Zr2N2S (P63/mmc, no. 194); DFT (PBE); ⟨ε∞⟩ 9.560; n_avg (long-wavelength limit, mean over directions) 3.092
LaOBiTe2 (P4/nmm, no. 129); PBE+D3(BJ) (remark: doubtful); ⟨ε∞⟩ 26.93; n_avg (long-wavelength limit, mean over directions) 5.189
ordered Hf0.5Ti0.5O2 (I-4m2, no. 119), 5 GPa; DFT (PBE); ⟨ε∞⟩ 5.369; n_avg (long-wavelength limit, mean over directions) 2.317; signed birefringence (nε − nω) -0.151 [experimental value: Hf0.5Ti0.5O2 (orthorhombic, Pbcn): refractive index 2.08 (film, at 550 nm, as deposited, XPS Hf:Ti 0.48:0.52)]
Mg3CTe (Pm-3m), +1.6% biaxial strain in the (001) plane, other dimensions held; DFT (PBEsol) (remark: doubtful); ⟨ε∞⟩ 12.20
B2Te5 (I4/m, no. 87); DFT (PBEsol) (remark: doubtful); ⟨ε∞⟩ 18.22; n_avg (long-wavelength limit, mean over directions) 4.269
SrTiO3 (P4mm), at 6 GPa; DFT (PBE); ⟨ε∞⟩ 6.163; n_avg (long-wavelength limit, mean over directions) 2.482; signed birefringence (nε − nω) 0.000 [experimental value: SrTiO3 (cubic perovskite, Pm-3m) at ambient pressure: electronic permittivity 5.1 (single crystal, ellipsometry); SrTiO3 (cubic, Pm-3m) at ambient pressure: refractive index 2.4082 (at 589 nm); SrTiO3 (phase not stated) at ambient pressure: size of the birefringence 0.0024 (single crystal, fully 18O-substituted, approximate low-temperature maximum, under 1.40 kV/cm along [110], rotating analyzer)]
zinc blende GaN (F-43m, no. 216), +0.75% [001] uniaxial strain; DFT (LDA); ⟨ε∞⟩ 6.160; n_avg (long-wavelength limit, mean over directions) 2.482 [experimental value: unstrained GaN (zincblende, F-43m): electronic permittivity 5.3 (300 K), refractive index 2.3 (at 1550 nm)]
CdS (P63mc, no. 186); DFT (PBEsol) (remark: doubtful); ⟨ε∞⟩ 6.393 [experimental value: CdS (wurtzite, P63mc): electronic permittivity 5.32 (298 K)]
zinc-blende AlP (F-43m), on the lattice of GaP; DFT (PBEsol); ⟨ε∞⟩ 8.310; n_avg (long-wavelength limit, mean over directions) 2.883; signed birefringence (nε − nω) 0.000 [experimental value: unstrained AlP (zincblende, F-43m): electronic permittivity 7.6 (300 K), refractive index 3.027 (300 K)]
CdSnS2 (R3m, no. 160), +0.75% [1-100] uniaxial strain; PBE+D3(BJ) (remark: doubtful); ⟨ε∞⟩ 9.246; n_avg (long-wavelength limit, mean over directions) 3.041
zinc-blende AlAs (F-43m), at 3 GPa; DFT (PBEsol); ⟨ε∞⟩ 9.359 [experimental value: AlAs (zincblende, F-43m) at ambient pressure: electronic permittivity 8.16]
ordered AlP0.375As0.625 (Pm, no. 6), -2.4% [001] uniaxial strain; DFT (PBEsol) (remark: doubtful); ⟨ε∞⟩ 9.034; n_avg (long-wavelength limit, mean over directions) 3.006
wurtzite AlN (P63mc, no. 186), +3% [11-20] uniaxial strain; DFT (PBE); ⟨ε∞⟩ 4.509; n_avg (long-wavelength limit, mean over directions) 2.123 [experimental value: unstrained AlN (P63mc): electronic permittivity 4.6, refractive index 2.19 (at 589 nm)]
Ti2Si3C5 (R3m, no. 160), same cell size and shape as Zr2Si3C5; DFT (PBE) (remark: doubtful); ⟨ε∞⟩ 12.83; n_avg (long-wavelength limit, mean over directions) 3.582
SnSiC2 (P63mc), -1% uniaxial strain along [0001]; DFT (PBEsol); ⟨ε∞⟩ 8.383
BaSiN2 (R3m, no. 160); PBE+D3(BJ) (remark: doubtful); ⟨ε∞⟩ 7.895; n_avg (long-wavelength limit, mean over directions) 2.810